Simulation summary

| Formula | Symmetry | System | Method | Remark | Result | experiment |
|---|---|---|---|---|---|---|
| In2B2N3P | P3m1 | on the lattice of Ga2B2N3P | rVV10 | - | electronic density of states near the Fermi level (within about 0.2 eV) 0.280 states/eV per atom | - |
| ScCuS2 | P3m1 | -1.6% uniaxial strain along [0001] | RPBE | - | calculated VBM–CBM gap 1.03 eV | unstrained ScCuS2 (P3m1): band gap = 1.8 eV (optical absorption) |
| ordered Ge0.5Si0.5O2 | Cc | +1.6% biaxial strain in the (001) plane, other dimensions held | DFT (PBE) | - | E_strained − E_unstrained 1.552 meV per atom; average in-plane stress (tensile positive) 1.149 GPa | - |
| Cu3In | Pm-3m | on the lattice of Ag3In | MACE-MPA-0 (machine-learned potential) | without LO-TO splitting | top zone-centre optical mode 90 1/cm | - |